Calculated properties

alpha-SnO (P4/nmm), sheet, 1 layer
functional: PBE+D3
theoretical band-gap energy: 3.0 eV
measured: SnO (P4/nmm): optical gap = 4.2 eV (nanostructure, 1 layer, electron energy-loss onset)

K4PtNiH4 (P4/mmm), (110) surface, 11.4 Å film
functional: HSEsol
remark: doubtful: the step to a band edge, which was taken from another method's bands, may not hold here
theoretical band-gap energy: 0.9 eV

spinel MnFe2O4 (Fd-3m)
functional: DFT (PBE)
remark: not the ground state
theoretical band-gap energy: 0.0 eV
measured: MnFe2O4 (Fd-3m): optical gap = 1.5 eV (nanostructure, 6 nm, diffuse reflectance)

Zn6S5Se (P-4m2, #115)
functional: PBE0@PBE
theoretical band-gap energy: 3.8 eV